Simulation summary

Calculations on Bi8Zn16V7SbO48 (space group P1) with DFT-HSE06 yield a computed band gap of 4.03 eV.
With DFT-HSE06, we obtain for Li2CaHfF8 (space group I-4) a computed band gap of 9.47 eV.
Calculations on ZrGeTe (space group P4/nmm) with r²SCAN+rVV10 yield a computed band gap of 0.00 eV. Experiment gives it a band gap of 0 eV (tetragonal ZrSiS-type (PbFCl-type), metallic, no gap).
Calculations on CaLaCu4 (space group Imm2) (ISPIN = 1) with DFT-r2SCAN yield a computed band gap of 0.00 eV.
Calculations on Li2FeI4 (space group Pnma) with DFT-HSE06 yield a computed band gap of 3.06 eV.
With DFT-HSE06, we obtain for enargite-type Cu3PS4 a computed band gap of 2.25 eV.
With DD-r²SCANH with spin-orbit coupling, we obtain for ordered MgSe0.2S0.8 (space group I4/mmm) a computed band gap of 4.31 eV.
With DD-RSH-CAM with spin-orbit coupling, we obtain for RhAsTe (space group P2_13) a computed band gap of 0.77 eV.
With DFT-r2SCAN, we obtain for gamma-Li3PS4 a computed band gap of 3.17 eV.
With DFT-HSE06, we obtain for Pt2Se3 (space group C2/m) a computed band gap of 0.00 eV.
With DFT-HSE06, we obtain for Ir8As23N (space group Pm) a computed band gap of 0.30 eV.
Calculations on Rb2NaBiSe4 (space group I-42m) with DFT-HSE06 yield a computed band gap of 1.42 eV.